First-principles data

As measured, CO2 (Pa-3) at ambient pressure has a volume of 14.82 Å³/atom (150 K, diffraction). According to DFT-LDA, CO2 [Pa-3] (at 2 GPa) has an average volume per atom of 11 Å³ per atom.

According to GGA-PBEsol, CoIr$_{3}$Ge$_{2}$ [P$\bar{6}$m2, No. 187] (at 8 GPa) has an average volume per atom of 13 Å³ per atom.

According to r²SCAN, Mo$_{3}$NbCN$_{3}$ [Amm2, No. 38] has an average volume per atom of 10 Å³ per atom.

According to MACE-MPA-0 (machine-learned potential), ScAgSi [P$\bar{6}$2m, No. 189] has an average volume per atom of 18 Å³ per atom.